Crystal	Symmetry	System	Theory	Volume [Å³/atom]	experiment
ZnMgO2	P3m1, no. 156	biaxially strained by -1% in the (0001) plane	SCAN	11.6	-
Au6PdCd	I4/mmm, no. 139	4 GPa	r²SCAN+SOC	16.8	-
AlGa4ScN6	P3m1, no. 156	-	PET-OMAD-S (machine-learned potential)	11.7	-
TlLiBr2	Cmcm, no. 63	-	DFT-PBEsol	28.6	-
LaPt3	Pm-3m	-	WC	18.3	volume = 16.91 Å³/atom (diffraction)
Al2Ti	Cmmm, no. 65	-	DFT-PBEsol	15.6	volume = 16.09 Å³/atom (diffraction)
Cu2Pt3Sr	P6/mmm, no. 191	-	DFT-HSE06	17.6	-
MoHf2SiC4	P3m1, no. 156	-	DFT-HSE06	13.6	-
BaSrPBr	R3m	-	PBEsol+D3(BJ)	31.6	-
LN-type zinc metatitanate	-	uniaxially strained by -1.5% along [0001]	DFT-PBEsol	10.1	-
YLi3P2	P-3m1, no. 164	-	DFT-PBEsol	15.6	-
PdNi5B6	Cm, no. 8	-	r²SCAN+rVV10	9.1	-